First-principles data

When ZnCN2 (I-42d) is measured, the band gap is 4.32 eV (indirect gap). ZnCN2 [R-3m] was studied in DFT-HSE06, where its computed band gap equals 3.4 eV. Within DD-r2SCANH with spin-orbit coupling, MgSnSe2 [R-3m] is found to have a computed band gap of 0.8 eV. Ti2O3(OH)2·2H2O [Cm] was studied in r2SCAN+rVV10, where its computed band gap equals 3.3 eV. AcSb [Fm-3m] was studied in r2SCAN+rVV10, where its computed band gap equals 0.0 eV. Within DFT-HSE06, Tl3ScCl6 [Fm-3m] is found to have a computed band gap of 3.8 eV. ordered K0.5Li2.5Sb [R-3m] was studied in DFT-HSE06, where its computed band gap equals 1.6 eV. Within DD-r2SCANH with spin-orbit coupling, KSn2Ta3O10 [P4/mmm] is found to have a computed band gap of 3.2 eV. Within DFT-HSE06, Ca3Cu2Zn2P4 [P-3m1] is found to have a computed band gap of 0.7 eV. SrRhHgH [P-6m2] was studied in DFT-r2SCAN, where its computed band gap equals 0.0 eV. Ba4Sb5I2 [I4/mmm] was studied in optB86b-vdW, where its computed band gap equals 0.0 eV. YAl3O6 [C2/m] was studied in DFT-HSE06, where its computed band gap equals 6.7 eV. Within r2SCAN+rVV10, HgGaBSe4 [Pc] is found to have a computed band gap of 1.6 eV. Pb2BrClF2 [P4/nmm] was studied in r2SCAN+rVV10, where its computed band gap equals 3.2 eV. Within DFT-HSE06, Rb2Zn3Te4 [C222] is found to have a computed band gap of 2.1 eV. Within DD-r2SCANH with spin-orbit coupling, LiCeNS [P4/nmm] is found to have a computed band gap of 2.3 eV. Within DFT-HSE06, Zr3Pd4Bi4 [Amm2] is found to have a computed band gap of 0.4 eV.